First-principles data

Task: estimate the PBEsol result for tungsten triselenide (No. 129) (remark: doubtful).
Answer: density of states within about 0.2 eV of the Fermi energy 0.244 states/eV per atom

Q: What does r2SCAN+D4 give for Mg3Zn2CdS3Se3 (No. 157) (+2.4% axial strain in the [0001] direction)?
A: The computed lowest direct bandgap is 2.303 eV.

Q: What does PBEsol give for pyrophanite (manganese titanate) (No. 148) (+1% axial strain in the [0001] direction)?
A: The directionally averaged hole effective mass (harmonic mean) is 2.224 m_e, the maximum spin magnetic moment on a single atom is 4.145 Bohr magnetons, the strain-induced change in total energy is 0.530 meV atom⁻¹ and the axial stress under uniaxial loading (tensile positive) is 1.874 GPa.
Experiment gives unstrained MnTiO3 (I, R-3) an ordered moment of 4.55 μB (for Mn, neutron diffraction).

Q: What does PBEsol give for SiO2 (P42/mnm) (on the lattice of GeO2)?
A: The static dielectric constant ε0 is 28.8.
In experiments on unstrained SiO2 (amorphous), the static permittivity is 3.9 (298 K).

Q: What does PET-OMAD-S (machine-learned potential) give for fcc titanium?
A: The average volume per atom is 16.7 A^3/atom.
Measurements on Ti (P63/mmc) find a volume of 17.64 Å³/atom (diffraction).

Task: estimate the PBE result for Sr2ZrTiO6 (No. 99).
Answer: energy relative to the Pmm2 phase 4.60 meV atom⁻¹

Q: What does PET-OMAD-S (machine-learned potential) give for MnP-type nickel monosilicide?
A: The average volume per atom is 11.8 A^3/atom.
As measured, NiSi (Pnma) has a volume of 12.15 Å³/atom (diffraction).

Q: What does SevenNet-0 (machine-learned potential) give for Hf3O (No. 167)?
A: The average volume per atom is 17.2 A^3/atom.

Q: What does PBEsol give for Ru4PbSi3 (No. 146)?
A: The bulk elastic modulus is 194 GPa.

Task: estimate the SevenNet-l3i5 (machine-learned potential) result for CdSc2O4 (No. 82).
Answer: elastic stiffness constant C44 26.78 GPa and Poisson's ratio (Voigt–Reuss–Hill average) 0.378

Task: estimate the MACE-MPA-0+D3(BJ) (machine-learned potential) result for MoSSe (No. 187) (-1.5% axial strain in the [11-20] direction).
Answer: average volume per atom 18.8 A^3/atom

Q: What does PBE give for ScPb2BiO6 (Fm-3m)?
A: The average volume per atom is 14.5 A^3/atom.

Task: estimate the PBEsol result for InGa2P3 (No. 20) (fixed InGa2As3 cell).
Answer: mean nearest-neighbor separation 2.484 Å and mean distance d_avg of the 4 nearest atoms from the P site 2.515 Å

Q: What does PBEsol give for MgCd3Zn4O8 (No. 156)?
A: The directionally averaged hole effective mass (harmonic mean) is 0.268 m_e.

Task: estimate the LDA result for Pb4SSeTe2 (R3m) (+2% biaxial strain in the (0001) plane).
Answer: cell length a 4.440 Å, c-axis lattice parameter 41.59 Å, density 8.386 g cm⁻³, mean nearest-neighbor separation 3.067 Å, minimum first-shell distance around Se 3.041 Å and maximum first-shell bond length around selenium 3.059 Å

Q: What does rVV10 give for ScBN2 (No. 12)?
A: The density is 3.655 g cm⁻³, the mean nearest-neighbor separation is 1.656 Å, the cell length a is 11.23 Å, the b is 2.710 Å, the c-axis lattice parameter is 5.552 Å and the lattice angle β of the conventional cell is 115.7 degrees.

Task: estimate the PBEsol result for YCu2InO4 (P-3m1).
Answer: density 5.681 g cm⁻³, mean nearest-neighbor separation 1.916 Å, cell length a 3.420 Å, c-axis lattice parameter 11.39 Å and mean distance d_avg of the 6 nearest atoms from the Y site 2.242 Å

Q: What does PBEsol give for tetragonal BaTiO3 (P4mm) (+2.4% biaxial strain in the (100) plane, other dimensions held)?
A: The mean nearest-neighbor separation is 2.086 Å, the minimum first-shell distance around Ba is 2.790 Å and the maximum first-shell bond length around barium is 2.990 Å.

Task: estimate the PBEsol result for CuGaCl4 (No. 65) (at p = 6 GPa).
Answer: cell length a 7.688 Å, b 8.138 Å, c-axis lattice parameter 3.493 Å, density 4.180 g cm⁻³, mean nearest-neighbor separation 2.329 Å and minimum first-shell distance around Cu 2.342 Å

Q: What does PBEsol give for TiSi3O8 (No. 143)?
A: The computed lowest direct bandgap is 4.399 eV.

Task: estimate the r2SCAN result for HfWO5 (Pmn21) (at 8 GPa).
Answer: cell length a 3.787 Å, b 3.864 Å, c-axis lattice parameter 13.04 Å, density 7.700 g cm⁻³, mean nearest-neighbor separation 1.876 Å and minimum first-shell distance around W 1.769 Å

Q: What does MACE-MPA-0 (machine-learned potential) give for HfSn3S8 (No. 166)?
A: The average volume per atom is 24.0 A^3/atom.

Q: What does PBEsol give for ScBi2FeO6 (No. 146) (+1.2% axial strain in the [0001] direction)?
A: The average volume per atom is 13.0 A^3/atom.

Q: What does PBE give for Cs2Sn2Br3I3 (Pmmm) (+1.5% biaxial strain in the (001) plane, other dimensions held)?
A: The mean nearest-neighbor separation is 3.297 Å, the minimum first-shell distance around Cs is 4.246 Å and the maximum first-shell bond length around cesium is 4.545 Å.

Q: What does LDA give for MoCoAl2 (No. 123)?
A: The ΔEf is -0.38 eV per atom.

Task: estimate the PBE+D3(BJ) result for In3GaSe3S (P3m1) (-1% biaxial strain in the (0001) plane).
Answer: cell length a 3.889 Å, c-axis lattice parameter 16.53 Å, density 5.238 g cm⁻³, mean nearest-neighbor separation 2.577 Å, minimum first-shell distance around In 2.540 Å and maximum first-shell bond length around indium 2.794 Å

Q: What does MACE-MPA-0 (machine-learned potential) give for BaMoSb2 (No. 139)?
A: The min. optical phonon freq. at Γ (imag. as negative) is -125.7 cm^-1.

Q: What does PBEsol give for MnRhNiSn (No. 216)?
A: The cell length a is 6.106 Å, the density is 9.782 g cm⁻³, the mean nearest-neighbor separation is 2.644 Å, the minimum first-shell distance around Sn is 2.644 Å and the maximum first-shell bond length around tin is 2.644 Å.

Q: What does PBEsol give for Cu2GaAl2 (No. 156)?
A: The cell length a is 4.102 Å, the c-axis lattice parameter is 4.966 Å, the density is 5.755 g cm⁻³, the mean nearest-neighbor separation is 2.450 Å, the minimum first-shell distance around Al is 2.446 Å and the maximum first-shell bond length around aluminum is 2.943 Å.

Task: estimate the PBE result for Cr4SiSb2 (No. 140).
Answer: average volume per atom 15.7 A^3/atom

Q: What does PBEsol give for ordered Hf0.25Ti0.75 (No. 123) (under +6.75% shear between [110] and [001])?
A: The density of states within about 0.2 eV of the Fermi energy is 1.761 states/eV per atom.

Task: estimate the PBE result for an atomically thin sheet of Bi2Se2Te (+0.75% equibiaxial in-plane strain).
Answer: mean nearest-neighbor separation 2.975 Å, height difference Δz between the highest and lowest atoms 7.250 Å, minimum first-shell distance around Te 3.272 Å and maximum first-shell bond length around tellurium 3.272 Å